First-principles data

Compound, Symmetry, Case, observed, Method, Remark, Bulk modulus [GPa]
SmNi2Si3, P6/mmm, -, -, PET-OMat-S (machine-learned potential), -, 130
NiCuAl2, P4/mmm, -, -, DFT-PBEsol, -, 152
tetragonal LaC2, I4/mmm, -, "bulk modulus 76.3 GPa (tetragonal CaC2-type, 300 K, synchrotron powder XRD in diamond anvil cell)", PET-OMat-S (machine-learned potential), -, 90
In2AlNSb2, I-4m2, -, -, PET-MAD-S 1.6 (machine-learned potential), -, 65
cubic ZrO2, Fm-3m, -, "ZrO2 (cubic, Fm-3m): bulk modulus 239 GPa (film, nanostructure, nanocrystalline, 5-10 nm grains, stabilizer-free, derived from indentation, nanoindentation)", SevenNet-0 (machine-learned potential), -, 226
Cr6BSnSi, P-6, -, -, PET-OMat-S (machine-learned potential), -, 160
AlCo, Pm-3m, on the lattice of TiCo, "unstrained AlCo (CsCl type, Pm-3m): bulk modulus 162 GPa", optB86b-vdW, -, 105
Cd3Hg3SSe5, P3m1, -, -, PET-OMAD-S (machine-learned potential), -, 52
Ta2HfNbCo6Al2, P3m1, -, -, MACE-MPA-0 (machine-learned potential), -, 183
Cd2AsBr, P3m1, -, -, DFT (LDA), doubtful: the cell is unstable against strain in DFT, 36
ZrNi3, Pm-3m, on the lattice of TiNi3, -, SevenNet-l3i5 (machine-learned potential), -, 318
NaAg3Li4S4, P-43m, -, -, DFT-PBE, -, 47
H2CdSiO4, Pm, -, -, MACE-MPA-0 (machine-learned potential), -, 125
Si, -, -, "bulk modulus 98 GPa (cubic diamond, 298 K)", MACE-MPA-0 (machine-learned potential), -, 86
WGe2SiO8, C2/m, -, -, SevenNet-0+D3(BJ) (machine-learned potential), -, 216
Al3PAs2, P3m1, -, -, RPBE, -, 68